Simulation summary

Compound, Symmetry, Case, Theory, Volume [Å³/atom], expt.
InGaTeSe, P2/m, uniaxial strain ε = +0.8% along [001], PET-MAD-S 1.6 (machine-learned potential), 25.7, -
Cd2SSe, P4/nmm, -, r²SCAN+rVV10, 21.3, -
α-GaPO4, P3121, -, GGA-PBE, 13.6, "volume 12.60 Å³/atom (173 K, diffraction)"
zinc-blende InP, F-43m, +0.8% uniaxial strain along [001], GFN1-xTB (tight binding), 26.7, unstrained InP (F-43m): volume 25.27 Å³/atom (diffraction)